| compound | space group | case | measured | method | remark | result |
|---|---|---|---|---|---|---|
| MgZrIrTl | F-43m | - | - | PET-MAD-S 1.6 (machine-learned potential) | without LO-TO splitting | highest phonon wavenumber at q = 0 (without LO–TO splitting) 259 cm^-1 |
| AuZn | #187 | - | - | HSE12s | without LO-TO splitting | highest phonon wavenumber at q = 0 (without LO–TO splitting) 148 cm^-1 |
| RbScO2 | #194 | at 1.5 GPa | RbScO2 (P63/mmc) at ambient pressure: volume = 14.63 Å³/atom (diffraction) | BEEF-vdW | - | volume per atom 15.0 Å³/atom |
| Mn2RuC6N6 | #162 | - | - | DFT-r2SCAN | not the ground state | largest local spin magnetic moment μ_spin 4.408 Bohr magnetons |
| chalcopyrite silver gallium selenide | - | at 1.5 GPa | AgGaSe2 (I-42d) at ambient pressure: highest zone-centre phonon = 252 cm⁻¹ (by infrared spectroscopy) | MACE-MPA-0 (machine-learned potential) | without LO-TO splitting | highest phonon wavenumber at q = 0 (without LO–TO splitting) 227 cm^-1 |
| two-layer pseudowollastonite (calcium metasilicate) | #15 | +2% biaxial strain in the (001) plane, other dimensions held | - | DFT-HSE06 | - | calculated electronic band gap 6.33 eV |
| Ag3CuS2 | R-3m | - | - | DFT (LDA) | - | hole effective mass (harmonic mean over directions) 0.424 m0; stiffness matrix element C11 82.85 GPa; stiffness matrix element C12 90.91 GPa; stiffness matrix element C13 45.71 GPa; stiffness matrix element C33 65.35 GPa |
| TiSn2Se6 | #12 | -3% biaxial strain in the (001) plane | - | MS1 | - | calculated electronic band gap 0.00 eV |
| Lu2AlGaN4 | C2/m | - | - | DFT-PBEsol | - | lowest ω_opt(Γ) (< 0 if imaginary) 106.0 cm^-1; mean electronic dielectric constant ε∞ 8.541; polarization-averaged long-wavelength refractive index 2.922 |
| BaPd2Al | Pmmn | - | - | r2SCAN+rVV10 | doubtful: it includes the strain energy of another functional's geometry | E_f -0.75 eV atom⁻¹ |
| B3Al2P4As | #160 | - | - | PET-MAD-S 1.6 (machine-learned potential) | - | volume per atom 15.3 Å³/atom |
| CoAu5 | Cmmm | - | - | DFT-r2SCAN | not the ground state | magnetic moment 0.33 Bohr magnetons per atom |
| K2TaBiO6 | #225 | - | - | DFT-r2SCAN | - | calculated electronic band gap 1.14 eV |
| strontium hexafluorotitanate | #166 | -1.5% biaxial strain in the (0001) plane | - | DFT-r2SCAN | without LO-TO splitting | highest phonon wavenumber at q = 0 (without LO–TO splitting) 643 cm^-1 |
| Pb3SnSe4 | #166 | - | - | HISS | - | calculated Eg^dir 0.564 eV |
| Hg3GeS4 | #1 | - | - | rVV10 | - | shear modulus (VRH average) 16.24 GPa; modulus of elasticity (Hill average) 42.61 GPa; Poisson's ratio from the Hill-averaged bulk and shear moduli 0.312 |
| BaSrMg4As4 | C2/m | - | - | DFT-PBEsol | - | E_f -0.95 eV atom⁻¹ |
| AgCuHgPbTe4 | #82 | - | - | HSEsol | - | volume per atom 31.6 Å³/atom |
| Ti2Cd | #139 | on the lattice of Ti2Zn | - | HISS | - | lowest ω_opt(Γ) (< 0 if imaginary) 201.4 cm^-1 |
| BaSnS2 | #6 | - | - | WC | - | E_f -1.34 eV atom⁻¹ |
| W2SeSTe2 | #1 | - | - | r2SCAN+D3(BJ) | - | volume per atom 23.0 Å³/atom |
| Ga3Al2P2Sb3 | #160 | +2.25% shear strain between [11-20] and [1-100] | - | PET-OMat-S (machine-learned potential) | - | strain energy per atom 1.397 meV atom⁻¹; shearing stress 0.769 GPa |
| Mg4InGaAs2N8 | #6 | - | - | MACE-MPA-0 (machine-learned potential) | - | bulk modulus 129 GPa |
| In3GaP3As | Cm | -2.4% biaxial strain in the (001) plane | - | evGW@r2SCAN | - | calculated electronic band gap 1.26 eV |
| Cs2La2ZnCdS6 | Amm2 | - | - | DFT-r2SCAN | without LO-TO splitting | highest phonon wavenumber at q = 0 (without LO–TO splitting) 309 cm^-1 |
| barium telluride | #194 | - | - | evGW0@PBEsol | - | calculated Eg^dir 2.700 eV |
| Bi3SbSe3Te3 | R3m | - | - | vdW-DF-cx | - | electron effective mass 0.16 m0 |
| Ba3La | P4/mmm | - | - | WC | without LO-TO splitting | highest phonon wavenumber at q = 0 (without LO–TO splitting) 82 cm^-1 |
| LuYO4 | #8 | - | - | DFT-PBEsol | without LO-TO splitting | highest phonon wavenumber at q = 0 (without LO–TO splitting) 893 cm^-1 |
| Ga2Al2TeS3Se2 | #1 | - | - | MACE-MPA-0 (machine-learned potential) | - | lowest ω_opt(Γ) (< 0 if imaginary) 61.13 cm^-1 |
| HgZn2S2Te | #156 | - | - | DFT-r2SCAN | - | crystal density 5.876 g/cm3; mean nearest-neighbour distance 2.444 Å; cell parameter a 4.113 Å; unit-cell edge length c 10.09 Å; average distance from the Hg site to its 4 nearest neighbors 2.555 Å |
| Ga3AlAs3Bi | R3m | - | - | PET-MAD-S 1.6 (machine-learned potential) | - | E_f -0.33 eV atom⁻¹ |